1. InBNSb (space group P3m1): rev-vdW-DF2 atomic volume 16.8 Å³/atom
2. SiO2 (silicon(IV) oxide) (space group Fd-3m), +1.2% uniaxial strain along [001]: Vashishta (force field) atomic volume 17.3 Å³/atom; vs experiment: unstrained SiO2 (Fd-3m): volume = 15.04 Å³/atom (diffraction)